{"formula": "monoclinic AlNbO4", "case": "uniaxial [001] strain of -0.5%", "xc": "DFT-PBEsol", "remark": "doubtful", "direction-averaged hole mass mh (harmonic mean) [mₑ]": 2.888}
{"formula": "FeB-type NiY", "sg": "Pnma, orthorhombic", "case": "biaxially strained by +0.8% in the (001) plane", "xc": "MACE-MPA-0 (machine-learned potential)", "E_strain [meV atom⁻¹]": 0.793, "average of the two in-plane principal stresses (tension taken as positive) [GPa]": 0.774}
{"formula": "Si2Sn2SrTi", "sg": "Amm2, orthorhombic", "xc": "LDA (VWN)", "density of states within about 0.2 eV of the Fermi energy [states/eV per atom]": 0.708}
{"formula": "Si2Sn", "sg": "P6/mmm, hexagonal", "xc": "DFT-PBE", "density of states within about 0.2 eV of the Fermi energy [states/eV per atom]": 0.549, "Fermi-surface average of vF [10⁵ m/s]": 9.640}
{"formula": "tetragonal BaC2", "sg": "I4/mmm", "xc": "DFT-PBEsol", "remark": "without LO-TO splitting", "maximum zone-center phonon frequency (no LO-TO splitting) [1/cm]": 1865, "measured": "highest zone-centre phonon = 1833 cm⁻¹ (Raman)"}
{"formula": "1T-Se2Ti", "case": "at a pressure of 2 GPa", "xc": "GFN1-xTB (tight binding)", "remark": "doubtful: it relaxed to a cell whose proportions differ from the given one's by over 8%", "atomic volume [Å3/atom]": 18.8, "measured": "Se2Ti (P-3m1) at ambient pressure: volume = 21.80 Å³/atom (diffraction)"}
{"formula": "STe3Zn4", "sg": "P-43m, cubic", "case": "biaxially strained by -1.6% in the (001) plane", "xc": "DFT-PBEsol", "direction-averaged hole mass mh (harmonic mean) [mₑ]": 0.202, "E_strain [meV atom⁻¹]": 3.376, "average of the two in-plane principal stresses (tension taken as positive) [GPa]": -1.205}
{"formula": "AsHgK2", "sg": "P63/mmc, hexagonal", "xc": "DFT (LDA)", "density of states within about 0.2 eV of the Fermi energy [states/eV per atom]": 0.691}
{"formula": "PdPt3SiGe3", "sg": "Pm", "xc": "DFT-PBEsol", "density of states within about 0.2 eV of the Fermi energy [states/eV per atom]": 0.269}
{"formula": "MoSe2", "case": "sheet, -2% equibiaxial in-plane strain", "xc": "MACE-MPA-0+D3(BJ) (machine-learned potential)", "E_strain [meV atom⁻¹]": 11.92, "mean in-plane 2D stress (positive = tensile) [N/m]": -3.274}
{"formula": "Al2GaO6Sc", "sg": "R3, rhombohedral", "case": "biaxially strained by -0.75% in the (0001) plane", "xc": "GLLB-SC", "direction-averaged hole mass mh (harmonic mean) [mₑ]": 1.935}
{"formula": "B1 CZr", "xc": "DFT-PBEsol", "density of states within about 0.2 eV of the Fermi energy [states/eV per atom]": 0.154, "Fermi-surface average of vF [10⁵ m/s]": 5.642}
{"formula": "NbW", "sg": "Cmm2", "xc": "MACE-MPA-0 (machine-learned potential)", "atomic volume [Å3/atom]": 17.1}
{"formula": "HfO2", "sg": "P42/nmc, tetragonal", "case": "biaxially strained by -0.8% in the (001) plane", "xc": "GW (G0W0 from PBE)", "theoretical minimum vertical band gap [eV]": 6.438, "measured": "unstrained HfO2 (monoclinic, P21/c): smallest direct gap = 5.61 eV (powder, 300 K, diffuse reflectance)"}
{"formula": "Heusler Co2MnSi", "sg": "Fm-3m", "xc": "DFT (LDA)", "density of states within about 0.2 eV of the Fermi energy [states/eV per atom]": 0.383, "Fermi-surface average of vF [10⁵ m/s]": 4.230, "spin polarization around the Fermi energy [%]": 58.78, "maximum site-projected spin moment [μB]": 2.800, "measured": "ordered moment = 3.6 μB (L21, for Mn)"}
{"formula": "Co4Fe7Ni3", "sg": "P4/mmm, tetragonal", "xc": "DFT-PBE", "density of states within about 0.4 eV of the Fermi energy [states/eV per atom]": 1.047, "spin polarization around the Fermi energy [%]": -69.68, "maximum site-projected spin moment [μB]": 2.707}